DFT results

Crystal & Space group & System & Method & Result & lab value \\
\hline
NbAs & I41md & -1.2% biaxial strain in the (001) plane & CHGNet 0.3.0 (machine-learned potential) & volume 18 Å³ per atom & unstrained NbAs (I41md): volume = 17.39 Å³/atom (diffraction) \\
4H-SiC & - & - & DFT (PBE) & mean electron effective mass 0.36 electron masses & electron mass = 0.36 m_e (4H, conductivity) \\
Sn₂CGe & R3m & +2.25% biaxial strain in the (0001) plane & DFT (LDA) & lattice constant a 3.958 Å; lattice constant c 19.46 Å; density 6.075 g/cm³; mean distance to the nearest neighbour 2.316 Å; shortest distance from Ge to its first shell of neighbours 2.535 Å; longest distance from Ge to its first shell of neighbours 2.614 Å & - \\
TiAl₂ & P-3m1 & - & DFT (PBE) & volume 17 Å³ per atom & TiAl2 (Cmmm): volume = 16.09 Å³/atom (diffraction) \\
ZrS₂ & Pa-3 & - & DFT (r2SCAN) & calculated band gap 0.5 eV & ZrS2 (P-3m1): band gap = 1.78 eV (single crystal, optical absorption) \\
La₃YN & Pm-3m & - & MACE-MPA-0 (machine-learned potential) & volume 29 Å³ per atom & - \\
1T-HfS₂ & P-3m1 & - & DFT (LDA) & hole mass (harmonic mean over directions) 0.589 m_e & - \\
W4GaS8 & F-43m & - & DFT (PBE) & lattice constant a 9.810 Å; density 7.468 g/cm³; mean distance to the nearest neighbour 2.351 Å; shortest distance from S to its first shell of neighbours 2.328 Å; longest distance from S to its first shell of neighbours 2.601 Å & - \\
defect chalcopyrite ZnGa₂Se₄ & - & +0.75% shear strain between [110] and [001] & DFT (PBEsol) & mean electron effective mass 0.13 electron masses & - \\
body-centered cubic Al & - & - & MEAM (force field) & volume 17 Å³ per atom & Al (Fm-3m): volume = 16.41 Å³/atom (diffraction) \\
Si₂GeC & Cm & +2% uniaxial strain along [010] & DFT (LDA) & density of states within about 0.2 eV of the Fermi level 0.128 states/eV per atom; energy relative to the unstrained cell 3.194 meV/atom; uniaxial stress, positive in tension 3.334 GPa & - \\
W3CP2 & R32 & on the lattice of Ta3CP2 & PET-OMat-S (machine-learned potential) & bulk modulus 172 GPa & - \\